DFT results

| formula | space group | method | calculated electronic band gap [eV] | measured |
|---|---|---|---|---|
| orthorhombic Mn-Fe-Co compound MnFeCo | Pnma, #62 | DFT (PBE) | 0.00 | - |
| orthorhombic LaIrSe2S | Pnma, #62 | r2SCAN+rVV10 | 0.72 | - |
| tetragonal lithium manganese antimonide (LiMn4Sb3) | I-4m2, #119 | r2SCAN+rVV10 | 0.34 | - |
| cubic rubidium nickel chloride (Rb2NiCl6) | Fm-3m, #225 | DD-r2SCANH with spin-orbit coupling | 2.64 | - |
| triclinic ordered In0.5Al0.5P | P1, #1 | r2SCANh | 2.58 | In0.5Al0.5P (zincblende random alloy, F-43m): smallest direct gap = 2.6 eV (film, low-temperature optical absorption) |
| tetragonal strontium nickel titanium oxide (Sr4Ni2Ti2O11) | P4/mmm, #123 | r2SCAN meta-GGA | 0.00 | - |
| ReO3-type UO3 | - | HSE06 hybrid DFT | 3.27 | band gap = 2.17 eV (experimental value quoted from Idriss) |
| palmierite-type Ba3Nb2O8 | - | HSE06 hybrid DFT | 6.19 | - |